First-principles data

Experimentally, TeI (P-1) has a volume of 38.41 Å³/atom (diffraction). We ran r2SCAN+rVV10 on alpha-TeI in P-1, triclinic and found that its volume is 39.0 Å^3/atom. Experiment gives AgZnPO4 (P21/c) a volume of 14.08 Å³/atom (296 K, diffraction). When monoclinic AgZnPO₄ in P2₁/c, monoclinic is calculated with DFT (r2SCAN), the volume is 14.0 Å^3/atom. When La3InS6 (P21212) is measured, the volume is 24.05 Å³/atom (diffraction). When La3InS6 in Pnn2 is calculated with DFT (r2SCAN), the volume is 24.4 Å^3/atom. When rhombohedral ScTa₂C₂ (scandium tantalum carbide) in R-3m, rhombohedral is calculated with DFT (r2SCAN), the volume is 13.4 Å^3/atom. We ran DFT (r2SCAN) on La4YTh in P63/mmc and found that its volume is 35.6 Å^3/atom. We ran r2SCAN+rVV10 on tetragonal Ta-Ga compound Ta₃Ga₂ in P4/mbm, tetragonal and found that its volume is 16.3 Å^3/atom. Measurements on LiAlMo2O8 (P-1) find a volume of 12.83 Å³/atom (diffraction). When trigonal LiAlMo₂O₈ (lithium aluminum molybdenum oxide) in P-3m1, trigonal is calculated with DFT (r2SCAN), the volume is 12.6 Å^3/atom. We ran r2SCAN+rVV10 on monoclinic Na₂Si₃O₇ in P2₁/c, monoclinic and found that its volume is 13.3 Å^3/atom. When HoCuSnCl6 in R-3 is calculated with DFT (r2SCAN), the volume is 29.3 Å^3/atom. When tetragonal AgCu₂SbTe₄ in I-42m, tetragonal is calculated with DFT (r2SCAN), the volume is 29.5 Å^3/atom. We ran r2SCAN+rVV10 on triclinic K₃SrB₅O₁₀ in P-1, triclinic and found that its volume is 13.3 Å^3/atom. We ran DFT (r2SCAN) on tetragonal NaAlBr₄ (sodium aluminum bromide) in I4₁/a, tetragonal and found that its volume is 34.5 Å^3/atom.